DFT results

[HSE06@PBE] chalcopyrite MgSiN2 in I-42d, -2.4% biaxial strain in the (001) plane: calculated minimum direct band gap = 5.122 eV [measured: MgSiN2 (Pna21): smallest direct gap 6.35 eV (film, optical transmittance)]
[r2SCANh] CdZnSSe in Pmm2: calculated minimum direct band gap = 2.048 eV [measured: Cd0.5Zn0.5S0.5Se0.5 (wurtzite, P63mc): band gap 2.45 eV (film, 300 K, optical transmission)]
[PBEsol] MgSiAs2O8 in Amm2, -1% uniaxial strain along [010]: calculated minimum direct band gap = 2.221 eV
[HSE06@PBE] AsIMg₂ in R3m, No. 160, ε_[112̄0] = +1.5%, uniaxial: calculated minimum direct band gap = 1.440 eV
[PBEsol] alpha-tungsten(VI) oxide in P4/ncc, No. 130: calculated minimum direct band gap = 0.996 eV [measured: WO3 (P21/c): smallest direct gap 3.5 eV (direct optical gap, photoelectrochemical)]
[PBE] alpha-quartz silica, (112̄0) biaxial strain, ε = +3%: calculated minimum direct band gap = 5.658 eV [measured: unstrained SiO2 (P42/mnm): optical gap 8.75 eV (single crystal, 290 K, optical absorption threshold)]
[PBE] Al₂BiO₆Y in R32, No. 155: calculated minimum direct band gap = 2.681 eV
[r²SCAN] BaHI in P4/nmm, +2.25% shear strain between [100] and [001]: calculated minimum direct band gap = 3.037 eV
[PBE0] BaTiO₃ (BTO) in Pm3̄m, No. 221, in the SrTiO₃ lattice: calculated minimum direct band gap = 4.028 eV [measured: unstrained BaTiO3 (Pm-3m): band gap 3.41 eV (thermal gap from high-temperature equilibrium conductivity (above 600 C), conductivity minimum vs PO2)]
[PBEsol] LaLuO₃ (lanthanum lutetium oxide) in P3m1, No. 156: calculated minimum direct band gap = 4.331 eV [measured: LaLuO3 (Pnma): optical gap 5.6 eV (at an unstated temperature, on a single crystal)]
[LDA] ordered GaTe₀.₅Se₀.₅ in R3m, No. 160: calculated minimum direct band gap = 0.203 eV [measured: GaTe0.5Se0.5 (alloy, monoclinic, C2/m): band gap 1.8 eV (nanostructure, photoluminescence)]
[PBEsol] half-Heusler titanium nickel tin: calculated minimum direct band gap = 1.222 eV